Q: What does HSE give for Pb2CdSnTe4 [#99]?
A: The lowest optical phonon frequency at Γ (imaginary shown as negative) is -48.19 cm-1.

Task: estimate the r2SCAN+rVV10 result for D022 VNi3.
Answer: cell volume per atom 10.8 Å³/atom
Measurements on it find a volume of 11.14 Å³/atom (diffraction).

Q: What does vdW-DF2 give for SrCu2Al [#166]?
A: The bulk modulus is 50 GPa.

Task: estimate the PET-OMat-S (machine-learned potential) result for HfTa3Nb2C3 [#156].
Answer: ΔHf -0.59 eV/atom

Q: What does optPBE-vdW give for Pb2SiC [#156]?
A: The electronic density of states near the Fermi level (within about 0.2 eV) is 0.497 states/eV per atom.

Q: What does DFT-LDA give for thallium bismuth ditelluride [#160] (remark: without LO-TO splitting)?
A: The ω_max(Γ) is 118 cm-1.

Task: estimate the HSE result for Cd2SnPbPSb3 [#1].
Answer: ΔHf -0.04 eV/atom

Task: estimate the HSE06+D3(BJ) result for In2Ga2S3Se [#156] (pressurized to 3 GPa).
Answer: lowest optical phonon frequency at Γ (imaginary shown as negative) 32.30 cm-1

Q: What does GGA-PBEsol give for Mg3Zn2O5 [Immm]?
A: The lowest optical phonon frequency at Γ (imaginary shown as negative) is 127.0 cm-1, the lattice thermal conductivity at 300 K, averaged over x, y and z is 11.96 W m⁻¹ K⁻¹ and the mean κ_lat of the monoisotopic crystal at T = 300 K is 12.18 W m⁻¹ K⁻¹.

Q: What does PET-OMat-S (machine-learned potential) give for MgPd3Cu2 [#164]?
A: The ΔHf is -0.38 eV/atom.

Task: estimate the HSE result for Ta2AlB [#194].
Answer: lowest optical phonon frequency at Γ (imaginary shown as negative) 65.99 cm-1

Task: estimate the AM05 result for Cr2FeCoAl8 [#139] (remark: not the ground state).
Answer: net spin moment 0.36 μB/atom

Task: estimate the DFT-LDA result for Cs3RbCu2AsP [#6] (remark: doubtful: it includes the strain energy of another functional's geometry).
Answer: energy relative to the composition-weighted average of Cs3RbCu2As2 and Cs3RbCu2P2 in their Pm forms -3.286 meV/atom

Task: estimate the DD-RSH-CAM result for Ga3AlN4 [P-43m] (+1.6% uniaxial strain along [001]).
Answer: calculated direct band gap 4.013 eV
When Ga3AlN4 (alloy, P63mc) is measured, the band gap is 3.95 eV (film, 106 nm, 300 K, spectroscopic ellipsometry).

Q: What does rev-vdW-DF2 give for CaSbS2Br [C2/m]?
A: The lowest optical phonon frequency at Γ (imaginary shown as negative) is 34.31 cm-1, the lattice thermal conductivity at 300 K, averaged over x, y and z is 1.555 W m⁻¹ K⁻¹ and the mean κ_lat of the monoisotopic crystal at T = 300 K is 1.561 W m⁻¹ K⁻¹.

Task: estimate the r2SCAN+SOC result for Zn3LaAl8 [#156].
Answer: electronic density of states near the Fermi level (within about 0.4 eV) 0.427 states/eV per atom